{"formula": "Sc3AlN4", "sg": "Cmmm", "case": "+1% uniaxial strain along [001]", "xc": "GW (G0W0 from PBE)", "calculated direct gap E_g,dir [eV]": 0.999}
{"formula": "CoAuAg2", "sg": "Pmm2", "case": "on the lattice of IrAuAg2", "xc": "LAK", "net spin moment [μ_B/atom]": 0.5}
{"formula": "MnSe", "sg": "I-4m2", "case": "-1% biaxial strain in the (110) plane", "xc": "SCAN", "largest local spin magnetic moment μ_spin [Bohr magnetons]": 4.167}
{"formula": "fcc Au", "xc": "PBE", "bulk elastic modulus [GPa]": 140, "lab value": "bulk modulus = 180 GPa (fcc)"}
{"formula": "tetragonal InBiO2Te", "sg": "I4mm, No. 107", "xc": "SevenNet-l3i5 (machine-learned potential)", "V/N [A^3/atom]": 20}
{"formula": "ordered Hf0.5Zr0.5Se2", "case": "ultrathin sheet, +3% biaxial strain in its plane", "xc": "LDA", "EA [eV]": 5.3}
{"formula": "cubic BaH2", "sg": "Fm-3m, No. 225", "xc": "PBE", "low-frequency dielectric constant": 11}
{"formula": "half-Heusler ErNiSb", "sg": "F-43m", "case": "-2.25% biaxial strain in the (001) plane", "xc": "RPBE", "average electron speed at the Fermi level [10⁵ m/s]": 0.516, "largest local spin magnetic moment μ_spin [Bohr magnetons]": 2.849}
{"formula": "ReWS3Se", "case": "ultrathin sheet, -3% uniaxial strain in its plane, at right angles to a shortest lattice vector", "xc": "PBE", "resulting in-plane strain in the transverse direction [%]": 3.759}
{"formula": "tetragonal CuYRbN2", "sg": "P-4m2, No. 115", "xc": "LDA", "V/N [A^3/atom]": 20}
{"formula": "tetragonal perovskite RuSrO3", "sg": "I4/mcm, No. 140", "case": "-1.6% biaxial strain in the (001) plane", "xc": "PBEsol", "calculated VBM–CBM gap [eV]": 0.0, "lab value": "unstrained RuSrO3 (Pnma): band gap = 0 eV (a metal, no gap)"}
{"formula": "trigonal CeSrO3", "sg": "P3m1, No. 156", "case": "+0.8% biaxial strain in the (0001) plane", "xc": "PBE+D3", "E_strain [meV per atom]": 1.284, "mean in-plane normal stress in the tension-positive convention [GPa]": 1.758}
{"formula": "rhombohedral TiSnPb2O6", "sg": "R3m, No. 160", "case": "+2% biaxial strain in the (0001) plane", "xc": "GW (G0W0 from PBE)", "calculated direct gap E_g,dir [eV]": 3.539}
{"formula": "trigonal YIn2ScN4", "sg": "P3m1, No. 156", "xc": "PBEsol", "elastic stiffness c13 [GPa]": 106.7, "elastic stiffness c33 [GPa]": 104.7, "elastic stiffness c44 [GPa]": 52.33, "ν_H": 0.357, "isotropic aggregate V_P [km/s]": 5.466, "transverse elastic wave velocity in the polycrystal [km/s]": 2.579}
{"formula": "tetragonal La3Ge2N3O4", "sg": "I-4m2, No. 119", "xc": "PBEsol", "hole effective mass (harmonic mean over directions) [m_e]": 1.059}
{"formula": "Mg3Zn4O7", "sg": "R3m", "case": "+1% biaxial strain in the (11-20) plane", "xc": "rigid-ion Morse (force field)", "E_strain [meV per atom]": 1.558, "mean in-plane normal stress in the tension-positive convention [GPa]": 2.114}
{"formula": "Zn4Sb2S", "sg": "P4/mmm", "xc": "PET-MAD-S 1.6 (machine-learned potential)", "V/N [A^3/atom]": 23}
{"formula": "In2PSb", "sg": "Pmn21", "xc": "PET-MAD-S 1.6 (machine-learned potential)", "polycrystalline shear modulus in the Voigt-Reuss-Hill approximation [GPa]": 24.86, "E_VRH [GPa]": 64.32}
{"formula": "trigonal ordered Ga0.5Al0.5As", "sg": "P3m1, No. 156", "case": "P3m1 order with 17% unlike pairs", "xc": "HSEsol", "remark": "doubtful: it includes the strain energy of another functional's geometry", "total energy with respect to the P3m1 configuration with 33% unlike-atom pairs [meV per atom]": -0.851}
{"formula": "MgZrRuZn", "sg": "F-43m", "xc": "PBEsol", "mass density [g/cc]": 7.136, "mean distance to the closest neighbouring atom [Å]": 2.772, "unit cell dimension a [Å]": 6.403, "average Zn-site bond length (8 nearest neighbors) [Å]": 2.772}
{"formula": "ZrMo2ReS8", "sg": "P3m1", "case": "+2.4% biaxial strain in the (0001) plane, other dimensions held", "xc": "PBE+D3(BJ)", "mean distance to the closest neighbouring atom [Å]": 2.455, "minimum distance from Mo to its nearest neighbors [Å]": 2.446, "maximum first-shell bond length around molybdenum [Å]": 2.449}
{"formula": "orthorhombic ordered CuCl0.6Br0.4", "sg": "Immm, No. 71", "xc": "GFN1-xTB (tight binding)", "Debye temperature (elastic) [K]": 267.3}
{"formula": "mixed-valence perovskite AuCsCl3", "case": "+1.6% uniaxial strain along [001]", "xc": "PBEsol", "lowest optical phonon frequency at Γ (imaginary shown as negative) [cm⁻¹]": 34.05}
{"formula": "tetragonal NiTb4Sb", "sg": "P4/mcc, No. 124", "xc": "PBE", "ΔE_f [eV atom⁻¹]": -0.5}
{"formula": "anatase TiO2", "case": "+2.4% uniaxial strain along [001]", "xc": "Buckingham (force field)", "E_strain [meV per atom]": 3.274, "uniaxial stress (tension positive) [GPa]": 3.815}
{"formula": "monoclinic AlInO3", "sg": "C2/m, No. 12", "case": "on the lattice of GaAlO3", "xc": "PBE", "calculated direct gap E_g,dir [eV]": 3.455}
{"formula": "monoclinic ordered ZnSe0.5Te0.5", "sg": "Cm, No. 8", "xc": "HSE06@PBE", "calculated VBM–CBM gap [eV]": 1.4, "lab value": "ZnSe0.5Te0.5 (alloy, F-43m): band gap = 2.12 eV"}
{"formula": "rhombohedral Al2BiYO6", "sg": "R32, No. 155", "xc": "PBE", "mass density [g/cc]": 6.927, "mean distance to the closest neighbouring atom [Å]": 1.999, "unit cell dimension a [Å]": 5.363, "c-axis length [Å]": 12.93, "average Y-site bond length (12 nearest neighbors) [Å]": 2.678}
{"formula": "tetragonal RuVBa2O6", "sg": "P4/mmm, No. 123", "case": "+2.4% shear strain between [100] and [001]", "xc": "PET-OMat-S (machine-learned potential)", "E_strain [meV per atom]": 2.203, "τ [GPa]": 2.270}
{"formula": "hexagonal In3YSi2", "sg": "P6/mmm, No. 191", "xc": "LDA", "calculated VBM–CBM gap [eV]": 0.0}
{"formula": "tetragonal Zn2CdAs2", "sg": "P-42m, No. 111", "xc": "SevenNet-0 (machine-learned potential)", "V/N [A^3/atom]": 23}
{"formula": "cubic Zn3Mn", "sg": "Pm-3m, No. 221", "xc": "PET-OMat-S (machine-learned potential)", "remark": "not the ground state", "ΔE_f [eV atom⁻¹]": -0.1}